DFT results

Te$_{2}$O$_{5}$ (001) in P2$_{1}$ by r2SCAN -> IP 7.4 eV
black dioptase (CuSiO$_{3}$) by r²SCAN+U -> rigidity modulus 35 GPa, Young modulus 93 GPa
Rb$_{3}$Ta(O$_{2}$)$_{4}$ in I$\bar{4}$2m by r²SCAN+rVV10 -> E$_{form}$ -1.6 eV per atom
Ba$_{2}$ZnO$_{3}$ (012) in Pnma by r2SCAN -> surface energy σ 0.6 J/m2
ScRh$_{2}$Sb (110) in Fm$\bar{3}$m by r2SCAN -> electron work function 3.9 eV
Y$_{3}$IrO in Cmcm, Si$_\text{i}$ by r2SCAN -> change in cell volume induced by one extra silicon atom 33.2 Å3, change in total magnetic moment of the cell on adding one Si atom 0.00 Bohr magnetons
BaCu$_{9}$Ge$_{4}$ in I4/mcm by r2SCAN -> average energy of a set of vacancies 0.48 eV
Cd$_{2}$Sn$_{2}$Sb$_{3}$As (110) in C2 by RPBE -> adsorption energy of atomic hydrogen at the GGA-RPBE level 0.30 eV, OH adsorption energy using the revised PBE functional of Hammer, Hansen and Nørskov 0.18 eV, RPBE-calculated ΔE$_{ads}$(H) − ΔE$_{ads}$(OH) 0.12 eV
NdSmTe3 in Pnma by HSE06 (remark: 4f levels left out) -> calculated minimum direct band gap 0.41 eV
Ba3CaNb2O9 in P-3m1 by DD-RSH-CAM with spin-orbit coupling -> calculated DD-RSH-CAM minimum direct gap minus fundamental gap 0.15 eV
Mn2Co5SiB2 in P4/mbm by r2SCAN -> incompressibility 235 GPa
Heusler Ni$_{2}$TiIn by r2SCAN -> E$_{form}$ -0.4 eV per atom [measured: formation enthalpy -114 kJ/mol (298 K, direct reaction calorimetry)]
AgBiO$_{2}$ in P2$_{1}$/m by r2SCAN -> calculated bandgap 1.6 eV
La$_{2}$HfO$_{5}$ in Pnma, start: r²SCAN by G0W0@r²SCAN -> lowest direct r2SCAN+G0W0 bandgap 6.15 eV, E$_{g}$,dir − E$_{g}$ (G0W0 on r2SCAN) 0.06 eV
YGaO$_{3}$ in R$\bar{3}$ by the study of doping limits (r²SCAN, against HSE06's band edges) -> E$_{C}$ − E$_{F}$ at the n-type doping limit 1.87 eV
MoCrB$_{2}$ in Amm2, without spin polarization by r2SCAN -> E$_{form}$ -0.4 eV per atom
CaGa$_{2}$O$_{4}$ in Fd$\bar{3}$m by HSE06 -> E$_{form}$ -2.2 eV per atom
Ta$_{2}$P$_{4}$O$_{15}$ in P2$_{1}$ by an optimally tuned hybrid (PBE-based) -> optimally tuned short-range exact-exchange fraction 28.8 %, spread of the WF selected for tuning 1.11 Å²
Ba$_{2}$Sn$_{3}$Sb$_{6}$ in Pnma by HSE06 -> calculated bandgap 0.3 eV
LaNiAs in P6$_{3}$/mmc by r2SCAN -> E$_{form}$ -1.2 eV per atom
KPt$_{2}$Se$_{3}$ in R$\bar{3}$m by r²SCAN+rVV10 -> net magnetization 0.0 Bohr magnetons per atom
CaO$_{3}$ in Aea2, Ag$_\text{Ca}$ by the study of a defect (r²SCAN, against HSE06's band edges, with one trapped carrier's self-interaction removed) -> ΔH$_{f}$ of the defect at E$_{F}$ = E$_{VBM}$ + E$_{g}$/2 in its most favorable growth limit 0.31 eV, mid-gap defect formation energy minimised over sites and allowed chemical potentials 0.31 eV
MnFe$_{2}$Ga$_{3}$ in Cmmm by r2SCAN -> elongation of the Wulff polyhedron 1.1, ECS flatness 1.01, area-averaged γ of the equilibrium crystal shape (ECS) 1.27 J/m2, formation energy of a 5 nm nanoparticle -0.011 eV per atom, Wadell sphericity of the Wulff polyhedron 0.88
beta-white P by r²SCAN+rVV10 -> net magnetization 0.0 Bohr magnetons per atom
Pd$_{2}$Au (001) in C2/c, slab: large by RPBE -> OH adsorption energy using the revised PBE functional of Hammer, Hansen and Nørskov 1.08 eV, OOH adsorption energy using the revised PBE functional of Hammer, Hansen and Nørskov 4.12 eV, ΔE_OH* − ΔE_OOH* calculated with RPBE -3.043 eV
HoNiSi$_{2}$ in Cmcm by r2SCAN -> rigidity modulus 73 GPa, Young modulus 186 GPa
Na$_{4}$TiO$_{4}$ in Cmcm by r2SCAN -> rigidity modulus 23 GPa, Young modulus 61 GPa
Cs$_{3}$Hg$_{2}$MnCl$_{9}$ in P$\bar{3}$m1 by r²SCAN+rVV10 -> incompressibility 38 GPa
Ga7AlSb8 in F-43m by HSE06 -> valence band complexity factor N$_{v}$*K* from HSE06 1.9, smallest principal hole effective mass (HSE06) 0.29 mₑ, HSE06 hole effective mass along the heaviest direction 0.29 mₑ, minimum vertical separation between the two highest valence bands near the VBM (HSE06) 0.00 eV, assured HSE06 complexity factor for holes 1.9, assured hole density-of-states effective mass (HSE06) 0.45 mₑ
HfZr$_{5}$N$_{5}$ (010) in C2/m by PBEsol -> electron work function 2.7 eV
Sc$_{3}$Ni$_{6}$Ge$_{2}$ (100) in Im$\bar{3}$m, slab: large by RPBE -> adsorption energy of atomic hydrogen at the GGA-RPBE level -0.68 eV, adsorption energy of atomic sulfur at the GGA-RPBE level -3.93 eV, hydrogen adsorption energy minus sulfur adsorption energy calculated with the RPBE functional 3.26 eV
triclinic NiV$_{2}$O$_{6}$ by r²SCAN+U -> rigidity modulus 61 GPa, Young modulus 154 GPa